First-principles data

Calculations on a thin film exposing the (0001) face of lithium (≈15 Å thick, Li → Mn substitution at the outermost Li sites) with DFT-PBEsol yield a net spin moment of 1.4 μB/atom.
Calculations on Fe2Pt2Ni7 (space group C2/m) with DFT-PBEsol yield a net spin moment of 0.9 μB/atom.
With DFT-PBEsol, we obtain for the (010) surface of Na2Li2NpO5 (space group Cm) (6.7 Å film) a net spin moment of 0.1 μB/atom.
Calculations on BaCuO7Si2Sr (space group No. 4) with DFT-r2SCAN yield a net spin moment of 0.1 μB/atom.
With DFT-r2SCAN, we obtain for the (110) face of CuFeHf2 (space group No. 123) (6.6-Å-thick slab) a net spin moment of 0.2 μB/atom.
Calculations on the (100) face of CaFeSn3 (space group No. 107) (7.1-Å-thick slab) with DFT-PBEsol (remark: doubtful: the cells may differ in a second way, such as a distortion that only some of them made, so their differences needn't come from the stated change) yield a net spin moment of 0.4 μB/atom.
Calculations on Cl6HOs (space group No. 12) with DFT (LDA) yield a net spin moment of 0.0 μB/atom.
Calculations on the (100) surface of Co3Ni2O8 (space group C2/m) (13.3 Å film) with vdW-DF yield a net spin moment of 0.3 μB/atom.
With WC, we obtain for the (100) face of Co3Ti (space group No. 139) (7.1-Å-thick slab) (remark: doubtful) a net spin moment of 0.7 μB/atom.
Measurements on AsSU (P4/nmm) find a saturation moment per atom of 0.39 μB (4.2 K, spontaneous moment from easy-axis magnetisation). Calculations on AsSU (space group No. 129) with DFT-HSE06 yield a net spin moment of 0.9 μB/atom.
With DFT-HSE06, we obtain for the (10-10) surface of PtNi3 (space group R-3m) (4.5 Å film) a net spin moment of 0.8 μB/atom.
Calculations on Co3Ge2Ru3Si (space group No. 189) with WC yield a net spin moment of 0.6 μB/atom.
With r²SCAN+SOC, we obtain for the (110) surface of CoNiCuAl (space group F-43m) (4.0 Å film) a net spin moment of 0.4 μB/atom.
With DFT (LDA), we obtain for Ni2PdRh2 (space group No. 71) a net spin moment of 0.1 μB/atom.
With HISS, we obtain for a thin film exposing the (110) face of La4Sc (around 8 Å thick, {100} surface in the parent cubic setting, substitutional Gd on the outermost La sites) a net spin moment of 4.6 μB/atom.
With DFT-r2SCAN, we obtain for the (110) face of AlMn2W (space group No. 225) (4.1-Å-thick slab) a net spin moment of 1.2 μB/atom.
With DFT (LDA), we obtain for Pb2U (space group No. 65) a net spin moment of 0.9 μB/atom.
With optB88-vdW, we obtain for the (110) face of Hf2MnRh (space group No. 123) (4.5-Å-thick slab) a net spin moment of 0.4 μB/atom.
Calculations on the (100) face of CoGaMn (space group No. 107) (5.9-Å-thick slab) with DFT-r2SCAN yield a net spin moment of 1.7 μB/atom.
With BLYP, we obtain for Al2Co2Ti (space group No. 160) a net spin moment of 0.2 μB/atom.
With DFT-r2SCAN, we obtain for the (010) face of B4Mn2Ta (space group No. 71) (6.2-Å-thick slab) a net spin moment of 0.6 μB/atom.
Calculations on CoFe4Ni2 (space group No. 42) with BEEF-vdW yield a net spin moment of 1.9 μB/atom.
Calculations on the (110) face of GaMnRuTa (space group No. 216) (6.4-Å-thick slab) with DFT (LDA) yield a net spin moment of 0.5 μB/atom.
With HISS, we obtain for TmNiSb (space group F-43m) a net spin moment of 0.6 μB/atom.